Q: What does PBE give for trigonal YbReMnSb₂ in P3m1, #156 (remark: 4f moments left out)?
A: The net magnetic moment μ is 0.47 Bohr magnetons per atom.

Task: estimate the PBEsol result for tetragonal CrFeCuIn in P4mm, #99 (external pressure of 8 GPa) (remark: not the ground state).
Answer: net magnetic moment μ 1.14 Bohr magnetons per atom

Q: What does r²SCAN give for tetragonal Ba₆VSiO₁₀ in I-42m, #121?
A: The net magnetic moment μ is 0.06 Bohr magnetons per atom.

Q: What does PBE give for orthorhombic FeCoB in Ima2, #46 (ε_biax = +1.5% in the (001) plane)?
A: The net magnetic moment μ is 0.98 Bohr magnetons per atom.

Task: estimate the PBE+U result for monoclinic BaCaFe₄O₇ in Cc, #9.
Answer: net magnetic moment μ 0.00 Bohr magnetons per atom

Task: estimate the WC result for hexagonal CoAg in P-6m2, #187.
Answer: net magnetic moment μ 0.88 Bohr magnetons per atom

Task: estimate the LDA result for cubic Co₂FeIn in Fm-3m, #225 (in the Co₂FeAl lattice).
Answer: net magnetic moment μ 1.25 Bohr magnetons per atom

Task: estimate the PBE+U result for NaTl2NiF6 in Fm-3m.
Answer: net magnetic moment μ 0.29 Bohr magnetons per atom

Task: estimate the LDA result for orthorhombic FePd₃ in Pmmm, #47 (in the FeCo₃ lattice).
Answer: net magnetic moment μ 0.71 Bohr magnetons per atom
When unstrained FePd3 (Cu3Au type, Pm-3m) is measured, the saturation moment per atom is 1 μB (approximate value).

Q: What does r2SCAN+rVV10 give for tetragonal SrMnF₄ in I4/mcm, #140?
A: The net magnetic moment μ is 0.83 Bohr magnetons per atom.

Q: What does r²SCAN give for FeCo3Pd2 in P3m1?
A: The net magnetic moment μ is 1.47 Bohr magnetons per atom.

Task: estimate the HSEsol result for CaFe2S4 in I41/amd (at 3 GPa).
Answer: net magnetic moment μ 0.00 Bohr magnetons per atom

Q: What does PBE give for hexagonal CuFe in P-6m2, #187 (-3% biaxial strain in (10-10), no Poisson relaxation)?
A: The net magnetic moment μ is 1.18 Bohr magnetons per atom.
In experiments on unstrained CuFe (alloy, Fm-3m), the saturation moment per atom is 1.162 μB (0 K, saturation magnetization).

Q: What does PBE give for Nb2CoC2 in P4/mbm?
A: The net magnetic moment μ is 0.04 Bohr magnetons per atom.

Task: estimate the vdW-DF-C09 result for tetragonal CoPdNi in I4mm, #107.
Answer: net magnetic moment μ 0.92 Bohr magnetons per atom

Q: What does r2SCAN0 give for triclinic Na₂H₄NiSe₂O₁₀ in P-1, #2 (ε_biax = -2% in the (100) plane)?
A: The net magnetic moment μ is 0.11 Bohr magnetons per atom.

Q: What does rev-vdW-DF2 give for monoclinic CrFeCl₄ in Cm, #8 (ε_biax = +1.2% in the (001) plane)?
A: The net magnetic moment μ is 1.31 Bohr magnetons per atom.

Task: estimate the r2SCAN+rVV10 result for CdI2-type FeBr₂ (+2% uniaxial deformation along [11-20]).
Answer: net magnetic moment μ 1.33 Bohr magnetons per atom
When unstrained FeBr2 (P-3m1) is measured, the saturation moment per atom is 1.416 μB (in a saturating field, 4.2 K, magnetization above the metamagnetic transition at 3.15 T).

Q: What does r2SCAN+rVV10 give for cubic CrSi₂ in Fm-3m, #225?
A: The net magnetic moment μ is 1.01 Bohr magnetons per atom.

Q: What does PBE give for FeCo3B4 in Pm (+0.5% uniaxial strain along [001])?
A: The net magnetic moment μ is 0.12 Bohr magnetons per atom.

Q: What does PBE give for monoclinic Ca₂VPtO₆ in C2/m, #12?
A: The net magnetic moment μ is 0.10 Bohr magnetons per atom.

Task: estimate the RPBE result for WVO4 in Pnc2.
Answer: net magnetic moment μ 0.46 Bohr magnetons per atom

Q: What does PBE give for trigonal CoPd₂Sb in P-3m1, #164?
A: The net magnetic moment μ is 0.00 Bohr magnetons per atom.

Q: What does LDA give for tetragonal FePtNi₆ in P4/mmm, #123?
A: The net magnetic moment μ is 0.82 Bohr magnetons per atom.

Task: estimate the r²SCAN result for orthorhombic Ca₃V₂O₇ in Cmc2₁, #36.
Answer: net magnetic moment μ 0.00 Bohr magnetons per atom

Task: estimate the PBE result for orthorhombic Fe₂CoZn₁₀ in Fmm2, #42.
Answer: net magnetic moment μ 0.44 Bohr magnetons per atom

Task: estimate the PBEsol result for trigonal CrZr₄NbN₆ in P-3m1, #164 (in the CrTi₄NbN₆ lattice).
Answer: net magnetic moment μ 0.14 Bohr magnetons per atom

Task: estimate the PBEsol result for orthorhombic MnFe₂ in Fmmm, #69 (shear strain of +1.5% between the [001] and [100] directions).
Answer: net magnetic moment μ 1.70 Bohr magnetons per atom

Q: What does PBE give for cubic Sr₂MnCoO₆ in Fm-3m, #225 (-1.6% uniaxial deformation along [110])?
A: The net magnetic moment μ is 0.57 Bohr magnetons per atom.

Task: estimate the r²SCAN result for orthorhombic MnIr₂Au in Pmm2, #25 (remark: not the ground state).
Answer: net magnetic moment μ 0.81 Bohr magnetons per atom

Q: What does LDA give for trigonal GdAlO₃ in P3m1, #156?
A: The net magnetic moment μ is 1.40 Bohr magnetons per atom.

Task: estimate the r²SCAN result for rhombohedral CaMn₂As₂O₈ in R-3, #148.
Answer: net magnetic moment μ 0.00 Bohr magnetons per atom